CdNb2Zr [No. 131] | PBEsol+DMFT | computed energy band gap: 0.00 eV
fluorite-type tin(IV) oxide | HSE06 hybrid DFT | computed energy band gap: 1.82 eV; vs measured: SnO2 (P42/mnm): band gap = 3.6 eV (n-type)
Heusler Co2MnSi | HSE06 hybrid DFT | computed energy band gap: 0.00 eV; vs measured: band gap = 0 eV (full-Heusler, metallic, no gap)
Al6N3P2As [Pm] | DFT (PBEsol) | computed energy band gap: 0.00 eV
Hf3Ti3Te4Se2 [R32], 2 + 2 superlattice | HSE06 hybrid DFT | computed energy band gap: 0.00 eV
Pb2SSe [No. 123], m/n superlattice, m = 3, n = 3 | HSE06 hybrid DFT | computed energy band gap: 0.76 eV; vs measured: PbS0.5Se0.5 (alloy, Fm-3m): band gap = 0.33 eV (300 K)
Ag2SSiTe2 [No. 36] | B3LYP | computed energy band gap: 1.67 eV
GePdPt [No. 129] | SCAN | computed energy band gap: 0.00 eV
Cd6LaY [No. 123], m/n superlattice, m = 1, n = 1 | r2SCAN meta-GGA | computed energy band gap: 0.00 eV
Rb4ZnCdPbSn [Cm] | evGW0@r2SCAN | computed energy band gap: 0.85 eV
CoIrLiSi [No. 166], m/n superlattice, m = 2, n = 2 | LDA (VWN) | computed energy band gap: 0.00 eV
AuTaZr2 [No. 123] | HSE06 hybrid DFT | computed energy band gap: 0.00 eV